Simulation summary

Al5CoCu [R3m] was studied in optPBE-vdW, where its net magnetic moment μ equals 0.08 μ_B/atom.

lacunar spinel GaSe8V4 [F-43m] was studied in r²SCAN+D3(BJ), where its net magnetic moment μ equals 0.39 μ_B/atom. Experiment gives GaSe8V4 (rhombohedral lacunar spinel, R3m) a saturation moment per atom of 0.06462 μB (single crystal, in a saturating field, SQUID magnetometry).